DFT results

Q: What does WC give for BaZnO2 (space group Cmcm, No. 63)?
A: The volume is 15 Å³/atom.
As measured, BaZnO2 (P3121) has a volume of 16.84 Å³/atom (diffraction).

Task: estimate the r²SCAN result for BiF3 (space group Cmcm, No. 63).
Answer: volume 14 Å³/atom
In the lab, BiF3 (Fm-3m) shows a volume of 12.09 Å³/atom (295 K, diffraction).

Task: estimate the PET-OMAD-S (machine-learned potential) result for BaPtZn3 (space group Cmc21, No. 36).
Answer: volume 21 Å³/atom

Task: estimate the PBEsol result for SrSbS2I (space group P21/m, No. 11).
Answer: volume 32 Å³/atom